First-principles data

Crystal, Space group, System, Method, Remark, Result, measured
BaVNiP₂, I-4m2, +1.6% biaxial strain in the (110) plane, PBEsol+SOC, -, D(E) averaged from about 0.2 eV below to about 0.2 eV above EF 0.452 states/eV per atom; maximum spin magnetic moment on a single atom 0.947 Bohr magnetons; largest magnitude of the atomic orbital moment μL 0.005 Bohr magnetons, -
TaHfWMo, F-43m, -, DFT-r2SCAN, -, D_calc 15.26 g/cm^3; average nearest-neighbor distance 2.827 Å; lattice parameter a 6.528 Å; average distance from the Hf site to its 8 nearest neighbors 2.827 Å, -
CdZn₃Se₄, R3m, -, optB88-vdW, -, calculated Eg (direct) 0.693 eV, "CdZn3Se4 (alloy, F-43m): band gap = 2.46 eV (film, 15 K, photoluminescence)"
ZrTiCo2Cu2In2, P-4m2, -, MACE-MPA-0 (machine-learned potential), -, E_f -0.19 eV per atom, -
AlHfTaO₆, P4₂nm, -, r²SCAN+D3(BJ)-ATM, -, minimum optical phonon frequency ω_min at the Γ point (imaginary modes negative) 55.33 cm^-1; average ε∞ 4.370; long-wavelength index of refraction (isotropic average) 2.091; extraordinary minus ordinary refractive index 0.115, -
RbCsI₂S₆, Pm, -, WC, -, calculated Eg (direct) 0.931 eV, -
BaSr₂O₃, Immm, -, r²SCAN+rVV10, doubtful, electron effective mass m* 0.51 m_e, -
Co₃Ga₂Ge, Cmmm, -, DFT-r2SCAN, -, D(E) averaged from about 0.2 eV below to about 0.2 eV above EF 0.343 states/eV per atom; spin polarization near the Fermi level 25.52 %; maximum spin magnetic moment on a single atom 0.756 Bohr magnetons, -
InGa4P3As2, R3m, "+1.5% uniaxial strain along [11-20], other dimensions held", DFT-HSE06, -, calculated band gap 1.46 eV, -
Cs3K2AgSb2, R-3m, "-4.5% biaxial strain in the (0001) plane, other dimensions held", DFT-r2SCAN, -, total energy per atom referenced to zero strain 24.66 meV atom⁻¹; direction-averaged in-plane stress σip (positive for tension) -2.349 GPa, -
As₂SSe₂, R-3m, -, HSE06+D3, -, average volume per atom 21.9 Å³/atom, -
GaAl₃P₂As₂, R3m, -, DFT-r2SCAN, -, calculated band gap 1.74 eV, -
Cu3Au-type Mn₃Ge, -, -, AM05, -, magnetic moment per atom 1.79 μB per atom, "Mn3Ge (D0_22, I4/mmm): saturation moment per atom = 0.23 μB (298 K, composition Mn3.4Ge)"
Pb2HgSn3S6, C2/m, -, SevenNet-l3i5 (machine-learned potential), -, minimum optical phonon frequency ω_min at the Γ point (imaginary modes negative) 28.20 cm^-1, -
CdGa₂HfO₆, P-3m1, -, M06-HF, -, calculated Eg (direct) 9.965 eV, -
TiSiCSn, R3m, -, TM, -, average volume per atom 17.2 Å³/atom, -